r2SCAN gives the (001) surface of CaMg$_{2}$PdSi (No. 139) a vacuum work function of 2.59 eV.
HSE06 gives cotunnite-type ThO$_{2}$ an average volume per atom of 13.6 Å³/atom. Experimentally, ThO2 (Fm-3m) has a volume of 14.57 Å³/atom (diffraction).
HSE06 predicts that SrLa$_{2}$S$_{2}$F$_{4}$ (No. 139) has a calculated band gap of 2.74 eV.
r2SCAN+rVV10 gives LaNiBi (P63/mmc) a magnetic moment per atom of 0.00 Bohr magnetons per atom.